* CoFeZn (#107): PBEsol cell volume per atom 11.5 Å³/atom
* BaCoO5Ru (#15): PBEsol (remark: doubtful) cell volume per atom 13.3 Å³/atom
* Al3Ca4GaO10 (#8): PBEsol cell volume per atom 11.4 Å³/atom
* Co8W (#139): HSE06 cell volume per atom 12.2 Å³/atom
* MoO8TiV2 (#35): r2SCAN cell volume per atom 10.4 Å³/atom
* Ba2PN3 (P-1): PBEsol cell volume per atom 16.7 Å³/atom
* AgAlMg2S4 (#121): PBEsol cell volume per atom 21.6 Å³/atom
* Cd6Fe (#63): PBEsol cell volume per atom 19.6 Å³/atom
* Ag2MgSe4Ti (#82): PBEsol cell volume per atom 25.3 Å³/atom
* CaWO4 (I41/a): M06-SX cell volume per atom 13.2 Å³/atom; vs expt.: volume = 13.02 Å³/atom (298 K, diffraction)
* Co2ZrGe2 (I4/mmm): MACE-MPA-0 (machine-learned potential) cell volume per atom 14.7 Å³/atom
* Fe2GeO5 (#63): PBEsol cell volume per atom 10.8 Å³/atom
* AsHfRh (#189): r2SCAN+D3(BJ)-ATM cell volume per atom 16.2 Å³/atom
* wurtzite cadmium selenide: Stillinger-Weber (force field) cell volume per atom 27.7 Å³/atom; vs expt.: volume = 28.05 Å³/atom (diffraction)
* PdSnS (P213): r2SCAN cell volume per atom 19.6 Å³/atom
* Al4NP3 (#160): PBEsol cell volume per atom 17.8 Å³/atom